DFT results

Q: What does DFT-r2SCAN give for Ti3Fe8Al in P3m1 (remark: doubtful)?
A: The magnetic moment per atom is 1.17 μ_B/atom.

Task: estimate the DFT-r2SCAN result for CuAlF6 in P-3, #147 (-0.8% biaxial strain in the (0001) plane) (remark: doubtful).
Answer: magnetic moment per atom 0.08 μ_B/atom

Task: estimate the DFT-HSE06 result for Ta2WVSe8 in P3m1, #156 (on the lattice of Ta2WVS8) (remark: doubtful).
Answer: magnetic moment per atom 0.08 μ_B/atom

Q: What does DFT-r2SCAN give for Fe3Ni4 in R3, #146?
A: The magnetic moment per atom is 1.66 μ_B/atom.

Q: What does SCAN+rVV10 give for CoPtCuAl3 in Pmm2, #25?
A: The magnetic moment per atom is 0.32 μ_B/atom.

Task: estimate the HISS result for Mn3Fe2Co3 in Pmm2.
Answer: magnetic moment per atom 1.47 μ_B/atom

Q: What does DFT-r2SCAN give for Co7NiGe4 in C2/m?
A: The magnetic moment per atom is 0.57 μ_B/atom.

Task: estimate the rVV10 result for ludlockite PbFe4As10O22 (+1% biaxial strain in the (001) plane) (remark: not the ground state).
Answer: magnetic moment per atom 0.54 μ_B/atom

Task: estimate the SCAN result for MnSO4 in Cmcm (-3.6% biaxial strain in the (001) plane, other dimensions held).
Answer: magnetic moment per atom 0.83 μ_B/atom

Q: What does PBEsol+SOC give for HfVF6 in Fm-3m, #225?
A: The magnetic moment per atom is 0.37 μ_B/atom.

Q: What does MGGAC give for AgMnF3 in Pm-3m, #221?
A: The magnetic moment per atom is 0.98 μ_B/atom.

Task: estimate the DFT (LDA) result for FeCo4Pt6Rh in Pmm2, #25.
Answer: magnetic moment per atom 0.99 μ_B/atom

Q: What does DFT-PBEsol give for B20 MnSi (+1% biaxial strain in the (110) plane)?
A: The magnetic moment per atom is 0.47 μ_B/atom.
When unstrained MnSi (cubic B20, P213) is measured, the saturation moment per atom is 0.2 μB (single crystal, SQUID magnetometry).

Q: What does rev-vdW-DF2 give for Mg2MnBr6 in R-3, #148?
A: The magnetic moment per atom is 0.56 μ_B/atom.

Task: estimate the HISS result for MnPtGe in P6_3/mmc, #194.
Answer: magnetic moment per atom 1.42 μ_B/atom
In experiments on MnPtGe (P-62c), the saturation moment per atom is 1.1 μB (powder, 1.8 K, SQUID magnetometry).

Q: What does DFT-PBEsol give for MgNbCo4Ga2 in P4/mmm?
A: The magnetic moment per atom is 0.13 μ_B/atom.